Computed values

cubic Ba2IrPdO6 in Fm-3m / r2SCAN meta-GGA (remark: not the ground state) / mean atomic volume: 13.9 Å^3/atom
orthorhombic ZnTiO3 in Pnma / DFT (PBEsol) / mean atomic volume: 9.8 Å^3/atom
rhombohedral NiCoO2 in R-3m / r2SCAN meta-GGA / mean atomic volume: 9.4 Å^3/atom
MoAu8 in I4/mmm / r2SCAN meta-GGA / mean atomic volume: 17.6 Å^3/atom
monoclinic Ag3ScIn2Se6 in C2/m / DFT (PBEsol) / mean atomic volume: 26.8 Å^3/atom
baddeleyite-type NbNO in P21/c, +1.5% biaxial strain in the (010) plane / DFT (PBEsol) / mean atomic volume: 10.8 Å^3/atom [measured: unstrained NbNO (P21/c): volume = 10.65 Å³/atom (diffraction)]
rhombohedral Sr3Bi2Se6 in R-3m, -0.5% uniaxial deformation along [1-100] / r2SCAN+D3(BJ) / mean atomic volume: 29.7 Å^3/atom
tetragonal Ba2Ag in I4/mmm / r2SCAN+D4 / mean atomic volume: 43.0 Å^3/atom
trigonal Sn6SiC in P3m1, +1.5% equibiaxial strain in (0001) / HSE06 hybrid DFT / mean atomic volume: 28.7 Å^3/atom
hexagonal InGaScP3 in P63mc / PET-MAD-S 1.6 (machine-learned potential) / mean atomic volume: 24.1 Å^3/atom
rhombohedral BaPdZn2 in R-3m / PET-OMAD-S (machine-learned potential) / mean atomic volume: 23.4 Å^3/atom
tetragonal ScTiZr6Cu4 in I4mm, -1.2% equibiaxial strain in (001) / r2SCAN meta-GGA / mean atomic volume: 18.5 Å^3/atom
tetragonal AgMnSe2 in I-42d / HSE06 hybrid DFT (remark: not the ground state; doubtful) / mean atomic volume: 26.1 Å^3/atom
tetragonal Y3Ru2Au in P4/mmm / DFT-LDA / mean atomic volume: 19.5 Å^3/atom
trigonal GaSnO3 in P-31m / PET-OMat-S (machine-learned potential) / mean atomic volume: 15.3 Å^3/atom
Li2O in Pnma, -1% uniaxial strain along [010] / AM05 / mean atomic volume: 7.8 Å^3/atom [measured: unstrained Li2O (Fm-3m): volume = 8.26 Å³/atom (diffraction)]